Computed values

cubic titanium (Ti) (Fm-3m) / LDA / volume 16.0 Å³/atom; vs lab value: Ti (P63/mmc): volume = 17.64 Å³/atom (diffraction)
AlB2-type vanadium diboride / LAK / density of states within about 0.4 eV of the Fermi level 0.351 states/eV per atom
zinc-blende BP (F-43m), at 3 GPa / GW (G0W0 from PBE) / calculated smallest direct gap 4.304 eV; vs lab value: BP (F-43m): smallest direct gap = 4.25 eV (film, photo- and electroreflectance)
cubic ordered ScZn0.5Cd0.5 (Fm-3m) / LDA / calculated band gap 0.00 eV
VFeSb (F-43m) / TPSS / volume 15.8 Å³/atom
trigonal MoW2 (P-3m1) / PBEsol / lattice constant a 4.451 Å / lattice constant c 2.724 Å / density 16.47 g/cm³ / mean distance to the nearest neighbour 2.724 Å
cubic LiSr (Pm-3m) / PBE+SOC / energy of formation -0.05 eV/atom
trigonal V2BaH2 (P-3m1) / MACE-MPA-0 (machine-learned potential) / energy of formation 0.36 eV/atom
alpha-tungsten monocarbide, (0001)-plane biaxial strain: +3% / PBEsol / density of states within about 0.2 eV of the Fermi level 0.171 states/eV per atom / mean Fermi velocity 5.073 10⁵ m/s / Drude plasma energy (mean over directions) 3.376 eV / Drude plasma energy (in the basal plane) 3.644 eV / Drude plasma energy (along c) 2.765 eV / resistivity times mean free path, ρλ (mean over directions) 23.10 10⁻¹⁶ Ω m²
cubic Ir3Ru (Pm-3m) / PET-OMAD-S (machine-learned potential) / shear modulus (Hill average) 263.2 GPa / Young's modulus (Hill average) 639.2 GPa / highest zone-centre vibration of the computed cell 186.8 cm⁻¹ / energy of mixing from Ir and Ru in the Fm-3m structure -45.67 meV/atom / Poisson's ratio (Hill average) 0.214 / longitudinal speed of sound in a polycrystal 5.972 km/s
In3As2Sb (I-4m2) / LDA / elastic constant C44 33.89 GPa / Poisson's ratio (Hill average) 0.300 / Vickers hardness (empirical estimate) 3.897 GPa / longitudinal speed of sound in a polycrystal 3.931 km/s / transverse speed of sound in a polycrystal 2.099 km/s / elastic Debye temperature 226.9 K
cubic InCd (Fd-3m) / PET-OMat-S (machine-learned potential) / energy of formation 0.03 eV/atom